Simulation summary

C12H10Cl2ZnN2O4 in P-1 (+1.5% uniaxial strain along [100]) was studied in r2SCAN+D3(BJ), where its effective mass of electrons equals 2.73 m_0.
Within OFR2, L12 AgPt3 is found to have a formation enthalpy of 0.0 eV atom⁻¹.
Within r2SCAN+SOC, Pd2NiIn in P4/mmm (on the lattice of Pd2AuIn) is found to have a density of states N(E) averaged over approximately EF ± 0.2 eV of 0.770 states/eV per atom, a largest local spin magnetic moment μ_spin of 0.714 Bohr magnetons and a magnitude of the largest atomic orbital magnetic moment of 0.069 Bohr magnetons.
Within SevenNet-0 (machine-learned potential), In4AgNi2 in R-3m, #166 (remark: without LO-TO splitting) is found to have a highest phonon wavenumber at q = 0 (without LO–TO splitting) of 175 cm⁻¹.
Within MS2, Pt in R-3m (+2% biaxial strain in the (0001) plane) is found to have a calculated E_gap of 0.0 eV. When unstrained Pt (phase not stated) is measured, the band gap is 0 eV (a metal, no gap).
Within PET-OMAD-S (machine-learned potential), Ta4Al3 in I4/mmm is found to have a V/N of 17 Å³ per atom.
marcasite FeS2 in Pnnm, #58 (uniaxial strain ε = -1.2% along [010]) was studied in PET-OMAD-S+D3(BJ) (machine-learned potential), where its V/N equals 13 Å³ per atom. Experiment gives unstrained FeS2 (Pnnm) a volume of 13.61 Å³/atom (diffraction).
ZnCu2SiSe4 in Pmn21, #31 was studied in PBEsol, where its calculated E_gap equals 0.5 eV. Measurements on ZnCu2SiSe4 (Pmn21) find a band gap of 2.15 eV (wurtz-stannite, indirect, E perpendicular to c, extrapolated to 0 K).
Within HSE06, TaHf in Pm-3m, #221 (under biaxial strain of -2.25% in the (001) plane) is found to have a density of states N(E) averaged over approximately EF ± 0.2 eV of 1.494 states/eV per atom, a Fermi-surface average of vF of 4.713 10⁵ m/s and a ⟨σ∥⟩ (tension positive) of 2.450 GPa.
CdHg3STe3 in Amm2 was studied in MACE-MPA-0 (machine-learned potential), where its polycrystalline shear modulus in the Voigt-Reuss-Hill approximation equals 13.74 GPa, its VRH-averaged elastic modulus E equals 36.55 GPa, its Hill-averaged Poisson ratio equals 0.331, its polycrystalline P-wave velocity equals 2.815 km s⁻¹, its aggregate shear-wave velocity VS equals 1.417 km s⁻¹ and its Debye temperature ΘD from the average sound velocity equals 145.7 K.
Ta5Au7 in C2/m (on the lattice of V5Au7) was studied in r2SCAN, where its density of states N(E) averaged over approximately EF ± 0.4 eV equals 0.632 states/eV per atom.
ordered GaAs0.25Sb0.75 in I-42m, #121 was studied in vdW-DF-C09, where its V/N equals 28 Å³ per atom.
Within optB88-vdW, Ni3VSe4 in P-42m, #111 (biaxially strained by +2% in the (001) plane, cell otherwise fixed) is found to have a density of states N(E) averaged over approximately EF ± 0.2 eV of 1.063 states/eV per atom.
Within r2SCAN, AlIr3 in I4/mcm, #140 (at 5 GPa) is found to have a density of states N(E) averaged over approximately EF ± 0.2 eV of 0.669 states/eV per atom.
TiZr3S6Se2 in R-3m was studied in LAK, where its calculated E_gap equals 0.3 eV.
NbPt2SSe5 in P3m1 was studied in r2SCAN (remark: doubtful: it includes the strain energy of another functional's geometry), where its formation enthalpy equals -0.6 eV atom⁻¹.